DFT results

Formula, Space group, Case, Theory, Remark, Result, measured
TiCoNi2Si2, P21/m, "neutral Ti-on-Si antisite (7-fold site), 24-atom cell", r2SCAN, -, average DOS within approximately ±0.4 eV of the Fermi level 0.604 states/eV per atom, -
Ni3P, P1, "O substituting for P, 1 in 8", HSE06, -, average DOS within approximately ±0.4 eV of the Fermi level 0.375 states/eV per atom, -
A15 triniobium aluminide, No. 223, -, HSE06, doubtful: it includes the strain energy of another functional's geometry, formation enthalpy -0.25 eV/atom, "formation enthalpy -77 kJ/mol (powder, 298 K, Knudsen effusion vapour pressure)"
rhombohedral zirconium monophosphide, No. 160, "neutral P vacancy defect (site 2 of 2), 28-atom cell", r2SCAN, -, average DOS within approximately ±0.4 eV of the Fermi level 0.366 states/eV per atom, -
Pb2Zr3O8, C2/m, -, PBEsol, -, ε_s 24.3, -
wurtzite-stannite Cu₂HgGeS₄, -, "substitutional In impurity at the Ge site, 1 in 4", r2SCAN, -, calculated widest gap in the density of states around E_F 0.403 eV; calculated energy gap between occupied and unoccupied states 0.000 eV, "undoped Cu2HgGeS4 (high-temperature orthorhombic, Pmn21): band gap 1.6 eV"
SrGeP2O8, C2/c, "neutral H interstitial, 48-atom cell, from the pure elements", PBEsol, -, ΔE_f 1.70 eV, -
tetragonal TiAl₂, No. 139, "neutral Ti vacancy defect, 27-atom cell, Ti-rich", LDA, doubtful: it includes the strain energy of another functional's geometry, ΔE_f 1.95 eV, -